Calculated properties

| crystal | space group | system | method | remark | result | lab value |
|---|---|---|---|---|---|---|
| ordered CdS0.8Se0.2 | R3m | external pressure of 6 GPa | DFT-PBE | - | hole eff. mass (directional harmonic avg.) 0.334 m_0 | - |
| CPTi4 | I-4m2 | - | DFT-PBEsol | - | crystallographic density D_x 4.237 g/cc; average nearest-neighbor distance 2.146 angstrom; unit-cell edge length a 4.490 angstrom; unit cell dimension c 9.117 angstrom; mean bond length between the P site and its 6 nearest neighbours 2.279 angstrom | - |
| D023 TiAl3 | I4/mmm | - | EAM (force field) | - | mean atomic volume 17.0 Å³ per atom | - |
| Ir3MnN | Pm-3m | - | PET-OMat-S (machine-learned potential) | not the ground state; without LO-TO splitting | ω_max(Γ) 262 1/cm | - |
| MgO3Zn2 | I-4m2 | biaxially strained by +2.4% in the (001) plane | revPBE | - | mean atomic volume 12.7 Å³ per atom | - |
| Ti4CP2 | P-62m | - | SevenNet-l3i5 (machine-learned potential) | - | wavenumber of the lowest-lying optical phonon at the Brillouin zone centre (negative if imaginary) 99.42 1/cm | - |
| O6Pb3Se | Cmcm | external pressure of 6 GPa | r2SCAN+rVV10 | - | CBM effective mass 0.44 m_0 | - |
| BP2Sc | P-3m1 | - | DFT-r2SCAN | - | unit-cell edge length a 3.295 angstrom; unit cell dimension c 12.87 angstrom; crystallographic density D_x 3.230 g/cc; average nearest-neighbor distance 2.255 angstrom; minimum first-shell coordination distance d_min of B 1.998 angstrom; largest B–ligand distance in the first coordination shell 1.998 angstrom | - |
| AuF | Fm-3m | - | DFT (LDA) | - | mean atomic volume 14.5 Å³ per atom | - |
| TaSiC2 | P63mc | at 12 GPa | DFT-r2SCAN | - | mean atomic volume 11.7 Å³ per atom | - |
| AlTaO4 | Cmc21 | - | MACE-MPA-0+D3(BJ) (machine-learned potential) | - | mean atomic volume 12.0 Å³ per atom | AlTaO4 (C2/m): volume = 11.73 Å³/atom (diffraction) |
| LaSb5O12 | R-3m | - | PET-OMat-S (machine-learned potential) | - | mean atomic volume 14.6 Å³ per atom | volume = 13.96 Å³/atom (293 K, diffraction) |